Crystal & Space group & System & Method & Remark & Result & measured \\
\hline
SrHg2In & Cmcm & (112)-oriented surface & RPBE & relaxed again to a volume 14% larger than its try's & adsorption energy of CO by RPBE -0.27 eV & - \\
Sc2TlB3 & P-3m1 & (0001)-oriented surface & r2SCAN & - & surface energy 0.32 J/m² & - \\
CdZrSn5O13 & C2/m & - & the study of doping limits (r2SCAN, against HSE06's band edges) & - & p-type doping limit above the valence-band top 1.55 eV & - \\
MoMn2FeSn8 & P422 & - & r2SCAN & - & largest atomic moment 3.77 μB; magnetisation 0.43 T; size of the spin polarisation at Fermi level 24 %; lead of parallel spins over the best other order 6 meV per magnetic atom & - \\
GaSeBr & P3m1 & (10-12)-oriented surface & r2SCAN+D4 & - & surface energy 0.34 J/m² & - \\
Hf6RhGa2 & P-62m & neutral vacancy on the gallium sublattice, Ga-rich & r2SCAN & - & formation energy 3.57 eV & - \\
TaSbO4 & Pbcn & - & r2SCAN & - & volume 14.1 Å³ per atom & TaSbO4 (Pnna): volume 13.37 Å³/atom (diffraction) \\
HfSiSe & I4/mmm & - & r2SCAN+rVV10 & - & density 8.23 g/cm³; energy above competing phases 100 meV/atom; cohesive energy 5.77 eV/atom; states at Fermi level 0.17 per eV per atom & HfSiSe (tetragonal, P4/nmm): density 8.65 g/cm³ (X-ray density) \\
InGeSe3 & P-31m & - & r2SCAN & - & electronic permittivity by r2SCAN 8.21 & - \\
Zr6RhGa2 & P-62m & - & r2SCAN & - & bulk modulus 115 GPa & - \\
CuAl3O6 & Pna21 & - & HSE06 & - & calculated least direct gap 2.35 eV & - \\
CsCu2VS4 & Ama2 & - & r2SCAN+rVV10 & - & shear modulus 10 GPa; Young's modulus 26 GPa & - \\
Mg2RhCuSb2 & I-42d & - & HSE06 & - & calculated band gap 0.00 eV & - \\
Sr2CdAs2 & Cmc21 & - & r2SCAN+rVV10 & - & bulk modulus 45 GPa & - \\
BaHf6N9 & P-1 & (001)-oriented surface & r2SCAN & may be polar & surface energy 0.97 J/m² & - \\
GaAl3Te6 & P1 & - & r2SCAN+rVV10 & - & volume 31.6 Å³ per atom & - \\